Calculated properties

DFT-r2SCAN run on TiO2(B) (C2/m), (110) surface, 7.2 Å film finished: valence band maximum below the vacuum level = 7.64 eV [observed: TiO2 (P42/mnm): ionisation energy 7.67 eV (single crystal, (110) face, UPS work function plus XPS valence-band edge)]
DFT-PBEsol run on GaAl2P3(010) surface (#44), 11.6 Å thick layer finished: surface energy σ = 1.03 J/m^2
PET-OMAD-S (machine-learned potential) run on Zr5C2N3 (#166) finished: C44 = 172.1 GPa
PET-OMAD-S (machine-learned potential) run on rock-salt scandium monocarbide (#225), H_i× center, Sc-rich case, periodic cell with 54 atoms finished: defect formation energy = -0.82 eV